Computed values

At the DFT (LDA) level, a neutral As-on-Ga antisite (next to 3 As and 1 P) in CuPt-ordered Ga2PAs in R3m (28-atom cell, from the pure elements) (remark: doubtful: it includes the strain energy of another functional's geometry) shows a defect formation energy of 2.07 eV. At the DFT-PBEsol level, v_O[0] (3-fold site) in Mn2V2O7 in C2/m, #12 (calculated in a cell of 33 atoms) shows a net spin moment of the cell of 32 μB and a largest spin moment on one atom of 3.735 μB. At the DFT-PBE level, Li7Mg in Im-3m, #229 shows an energy of formation of -0.02 eV/atom. At the DFT-PBEsol level, a (010)-oriented ZrTi2FeNi2 surface in P21/m, #11 (8.2 Å thick) (remark: doubtful) shows a surface energy of 2.26 J/m2. According to r2SCAN+D3(BJ), a neutral W vacancy in 2H-WS2 in P63/mmc (24-atom cell) has a mean outward shift of the defect site's first shell of neighbours of 0.017 Å and a largest shift of a host atom of 0.096 Å. At the DFT-HSE06 level, a sheet of Nb4TeS3Se4 shows a theoretical band gap of 0.00 eV. Measurements on bulk LiGaS2 (Pna21) find a band gap of 4.15 eV. At the HSE06@PBE level, a (11-20)-oriented LiGaS2 surface in R3m, #160 (7.2 Å thick) shows a theoretical smallest direct gap of 4.158 eV. According to vdW-DF, Zn_Hg in CaHgBi in F-43m, #216 (1 in every 8 substituted) (remark: doubtful: it includes the strain energy of another functional's geometry) has a substitution energy of 0.06 eV. According to DFT-PBE, the (111) surface of antifluorite Li2S in Fm-3m (9.9 Å film) has a mean distance to the nearest neighbour of 2.452 Å, a distance between the film's outermost nuclei of 7.960 Å and a shortest distance between two atoms of 2.425 Å. According to PBEsol+D3, Zn4S3O in P-43m, #215 has a shear modulus (Hill average) of 34.05 GPa, a Young's modulus (Hill average) of 92.20 GPa, an energy of mixing from ZnO and ZnS in the F-43m structure of 68.90 meV/atom, a Poisson's ratio (Hill average) of 0.354, a longitudinal speed of sound in a polycrystal of 5.750 km/s and a transverse speed of sound in a polycrystal of 2.733 km/s. According to DFT (LDA), a (001)-oriented Ni3Zn2Sn2 surface in C2/m, #12 (4.7 Å thick) has a work function of 3.91 eV. According to rev-vdW-DF2, Sb substituting for Te (site 2 of 3) in WMoSeTe3 in P3m1 (1 in 12) has a lattice constant a of 3.485 Å, a lattice constant c of 13.59 Å, a mean distance from the doped site to its 3 nearest neighbours of 2.780 Å and a change in volume per atom of -1.083 %. At the DFT-HSE06 level, V_P[0] in Mg2ZnPAs in P3m1, #156 (calculated in a cell of 30 atoms) shows a theoretical widest gap near the Fermi level of 1.013 eV, a theoretical gap between filled and empty levels of 0.000 eV, a net spin moment of the cell of 1 μB and a largest spin moment on one atom of 0.056 μB. At the DFT (LDA) level, Sb substituting for S (next to 3 W) in TaWS4 in P-6m2 (6.25% Sb) shows a density of states within about 0.4 eV of the Fermi level of 0.511 states/eV per atom. According to vdW-DF2, Si substituting for C in Ti2CN in P4/mmm (1 in 8) (remark: doubtful: it includes the strain energy of another functional's geometry) has a substitution energy of 4.18 eV. At the DFT-HSE06 level, a (10-10)-oriented ordered Sc0.5In0.5N surface in R-3m, #166 (3.8 Å thick) shows an ionization energy of 4.82 eV. According to DFT-PBEsol, a neutral Si vacancy (next to 3 Si and 1 Sn) in SnSi3 in R-3m (32-atom cell, Si-rich) (remark: doubtful: a label or description may not fit the structure that was computed) has a defect formation energy of 0.77 eV. At the DFT-PBE level, a (100)-oriented Ca2CuO2Cl2 surface in I4/mmm, #139 (9.6 Å thick) (remark: doubtful: it includes the strain energy of another functional's geometry) shows a surface energy of 0.82 J/m2. According to DFT (LDA), P substituting for Se in Hf3S4Se2 in P-3m1 (1 in 8) has a theoretical gap between filled and empty levels of 0.000 eV. At the DFT (LDA) level, a two-dimensional crystal of Janus PtSSe (layer count 2) (remark: doubtful) shows an electron affinity of 5.57 eV. According to vdW-DF-cx, Ta substituting for Zr in ZrO2 in P42/nmc (1 in 8) has a net spin moment of the cell of 0.907 μB and a largest spin moment on one atom of 0.569 μB. According to DFT-PBEsol, a (100)-oriented ordered In0.8Al0.2Sb surface in Imm2, #44 (4.6 Å thick) has an ionization energy of 4.88 eV. According to MACE-MPA-0 (machine-learned potential), Hf4TiSnSiGeO16 in Pmmm, #47 (remark: doubtful: the cell and its end members may not have kept one structure) has an energy of mixing from Hf4Sn2SiGeO16 and Hf4Ti2SiGeO16 in the Pmmm structure of 11.79 meV/atom. According to DFT-PBE, V_Ni[0] (14-fold site) in Ni3Zn2Al in P4/mmm, #123 (relative to the pure elements, supercell of 24 atoms) has a defect formation energy of 1.09 eV. According to DFT-PBEsol, a sheet of In3Al2GaS3Se3 (remark: doubtful: the cell and its end members may not have kept one structure) has an energy of mixing from InGaSSe and InAlSSe as such sheets of -1.938 meV/atom. At the DFT-r2SCAN level, Zn_Ca (5-fold site) in Ca2Mg4AsN3 in P1, #1 (1 in every 6 substituted) shows a mean distance from the doped site to its 5 nearest neighbours of 2.452 Å and a change in volume per atom of 1.216 %. At the DFT-r2SCAN level, As_P in InP3 in R-3m, #166 (16.7% As substitution) shows a lattice constant a of 7.553 Å, a lattice constant c of 10.16 Å, a mean distance from the doped site to its 2 nearest neighbours of 2.325 Å and a change in volume per atom of 2.571 %. According to MACE-MPA-0 (machine-learned potential), GaInAsSb in P3m1, #156 has an energy of formation of -0.21 eV/atom. In experiments on bulk Zr0.5Ti0.5O2 (alloy, Pbcn), the band gap is 3.65 eV (diffuse reflectance at room temperature). At the revPBE level, a (100)-oriented ordered Zr0.5Ti0.5O2 surface in C2/m, #12 (5.1 Å thick) shows a theoretical smallest direct gap of 2.430 eV. According to DFT-HSE06, a (100)-oriented SrBiO2Br surface in Cmcm, #63 (8.8 Å thick) has an ionization energy of 6.51 eV. According to DFT-PBEsol, a (110) film of MgZnO2 (about 8 Å thick ({100} on the underlying cubic axes), with Ge for the outermost Zn) has a mean distance to the nearest neighbour of 2.092 Å, a height between the outermost atoms of 7.312 Å and a distance from a replaced site to the nearest atom of the rest of the film of 2.178 Å. At the DFT-PBE level, a (100)-oriented Sr2Ca2SiGe surface in Pmn21, #31 (9.8 Å thick) shows a theoretical band gap of 0.49 eV.